Formula; Space group; System; Method; Remark; Result; experiment
SnSi5C6; P3m1, #156; -; GFN1-xTB (tight binding); without LO-TO splitting; highest zone-center phonon 866 cm-1; -
PbGeSe2; P4/mmm, #123; -; PW91; -; theoretical band gap 0.0 eV; -
CoPt2Ni3; Cm, #8; +0.8% biaxial strain in the (100) plane; EAM (force field); -; "energy relative to the unstrained cell 0.732 meV/atom; mean in-plane stress, positive in tension 1.185 GPa"; -
K2TeCl6; Fm-3m, #225; at 1 GPa; r²SCAN; -; volume 28 Å³/atom; K2TeCl6 (Fm-3m) at ambient pressure: volume = 28.96 Å³/atom (diffraction)
CoCu; P6_3/mmc, #194; -; PET-OMat-S (machine-learned potential); without LO-TO splitting; highest zone-center phonon 265 cm-1; -
MgSb2; P2_1/m, #11; -; GGA-PBEsol; -; volume 26 Å³/atom; -
Mo5RuAl2; P-4m2, #115; +0.8% biaxial strain in the (110) plane; GGA-PBE; -; theoretical band gap 0.0 eV; -
K2SbNbO6; Pm, #6; -; SevenNet-l3i5 (machine-learned potential); without LO-TO splitting; highest zone-center phonon 751 cm-1; -
Fe6Co2PtNi3; Pm; +2.4% biaxial strain in the (001) plane; SevenNet-0 (machine-learned potential); -; "energy relative to the unstrained cell 5.809 meV/atom; mean in-plane stress, positive in tension 3.128 GPa"; -
ordered Ge1.5Si1.5N4; Cc, #9; -1% biaxial strain in the (100) plane; HSE06@PBE; -; theoretical smallest direct gap 4.705 eV; -
rock-salt YAs; Fm-3m; -; r²SCAN; without LO-TO splitting; highest zone-center phonon 177 cm-1; -
CaZn2P2; P-3m1; -1% biaxial strain in the (0001) plane; GGA-PBEsol; -; lowest optical phonon at the zone centre (negative if imaginary) 90.32 cm⁻¹; -
ordered Sn0.75Si0.25O2; R-3, #148; -; GGA-PBE; -; theoretical smallest direct gap 1.441 eV; -
TiO2; Pnma, #62; +1.5% biaxial strain in the (001) plane; Buckingham (force field); doubtful: it relaxed to a cell whose proportions differ from the given one's by over 8%; "energy relative to the unstrained cell 2.781 meV/atom; mean in-plane stress, positive in tension 1.750 GPa"; -
cubic GeTe; Fm-3m, #225; -; DFT-LDA; -; "shear modulus (Hill average) 46.87 GPa; Young's modulus (Hill average) 111.4 GPa; elastic constant C11 179.7 GPa; elastic constant C12 -0.31 GPa; elastic constant C44 29.31 GPa"; GeTe (R3m): shear modulus = 20 GPa (resonant ultrasound spectroscopy at room temperature), Young's modulus = 50.9 GPa (resonant ultrasound spectroscopy at room temperature)
ScVPSb; P6_3mc, #186; -; revPBE; doubtful; density of states within about 0.2 eV of the Fermi level 0.331 states/eV per atom; -
Sr2HfSnO6; Fm-3m, #225; -; DFT-LDA; -; theoretical smallest direct gap 3.624 eV; -
CrMn2GaN; P4_2/mmc, #131; -; DFT-LDA; -; magnetic moment 0.3 μB/atom; -
ScGaP2O8; P-4; -2% biaxial strain in the (001) plane; GGA-PBEsol; -; "lattice constant a 5.068 Å; lattice constant c 7.817 Å; density 2.520 g/cm³; mean distance to the nearest neighbour 1.600 Å; shortest distance from Sc to its first shell of neighbours 1.954 Å; longest distance from Sc to its first shell of neighbours 1.954 Å"; -
kyanite (Al2SiO5); -; +3% uniaxial strain along [001]; GGA-PBEsol; -; theoretical band gap 5.3 eV; unstrained Al2SiO5 (kyanite, P-1): band gap = 9.4 eV (300 K, normal-incidence specular reflectance)
Ga2AlPAs2; P3m1, #156; +0.75% biaxial strain in the (11-20) plane; SCAN; -; "hole mass (harmonic mean over directions) 0.165 m_e; energy relative to the unstrained cell 1.327 meV/atom; mean in-plane stress, positive in tension 1.292 GPa"; -
B4N3P; Pmm2, #25; +1.2% uniaxial strain along [010]; PET-MAD-S 1.6 (machine-learned potential); -; volume 7 Å³/atom; -
ordered Mg0.5Zn0.5SnO3; R3, #146; -; HSE06@PBE; -; theoretical smallest direct gap 4.206 eV; -
AuCo2Sn; P-6m2, #187; spins ferromagnetic; GGA-PBEsol; -; formation energy 0.3 eV/atom; -
CuGeAlAs2; Pmmm, #47; -; DFT-LDA; -; formation energy 0.2 eV/atom; -
InGaN2; Cm; -0.8% uniaxial strain along [100]; GGA-PBE; -; "lattice constant a 12.39 Å; lattice constant b 3.396 Å; lattice constant c 5.908 Å; density 6.404 g/cm³; mean distance to the nearest neighbour 2.021 Å; shortest distance from In to its first shell of neighbours 2.129 Å"; -
CoNiSi4; P4/mmm, #123; -2% biaxial strain in the (001) plane; GFN1-xTB (tight binding); -; volume 14 Å³/atom; -
rock-salt AgCl; Fm-3m; on the lattice of NaCl; r2SCAN+D3(BJ); without LO-TO splitting; highest zone-center phonon 120 cm-1; unstrained AgCl (Fm-3m): highest zone-centre phonon = 105 cm⁻¹ (290 K, far-infrared reflection)
Ta8C5; R-3m, #166; -; GGA-PBE; -; volume 13 Å³/atom; -
CrZn2Te3; Imm2, #44; at 1.5 GPa; GGA-PBE; -; "longest distance from Te to its first shell of neighbours 2.689 Å; change in volume -3.236 %"; -
AgLiSb2F12; R-3m, #166; at 10 GPa; GGA-PBE; -; volume 15 Å³/atom; -
Ba2SrV2O8; R3m, #160; -; r²SCAN; -; magnetic moment 0.0 μB/atom; -